PET-OMat-S (machine-learned potential) run on trigonal ordered In0.5Ga0.5Sb [P3m1] finished: V/N = 33 Å³/atom
GGA-PBE run on CsCl-type CuTi, started as CsCl type finished: V/N = 15 Å³/atom [expt.: CuTi (P4/mmm): volume 14.08 Å³/atom (diffraction)]
MACE-MPA-0 (machine-learned potential) run on TiMoN2 [P-3m1], at 15 GPa finished: V/N = 10 Å³/atom
WC run on NiAs-type SnPt [P6_3/mmc] finished: V/N = 20 Å³/atom [expt.: volume 19.78 Å³/atom (diffraction)]
vdW-DF-cx run on monoclinic ordered Sb2Se0.5S2.5 [P2_1/m] finished: V/N = 24 Å³/atom
r²SCAN run on tetragonal ScCdRbN2 [P-4m2] finished: V/N = 21 Å³/atom
GGA-PBEsol run on cubic AlCu2Ni [F-43m], at 3 GPa finished: V/N = 11 Å³/atom
PET-OMat-S (machine-learned potential) run on orthorhombic ZrSnSi2O8 [Amm2], at 1.5 GPa finished: V/N = 12 Å³/atom
BLYP+D3 run on hexagonal GaP, -1.6% uniaxial strain along [0001] finished: V/N = 21 Å³/atom [expt.: unstrained GaP (F-43m): volume 20.24 Å³/atom (diffraction)]
r²SCAN run on rhombohedral AlBN2 [R3m] finished: V/N = 8 Å³/atom
MACE-MPA-0 (machine-learned potential) run on ZrTaN2 [P-6m2] finished: V/N = 11 Å³/atom
PET-OMat-S+D3(BJ) (machine-learned potential) run on trigonal InGa2N3 [P-3m1] finished: V/N = 11 Å³/atom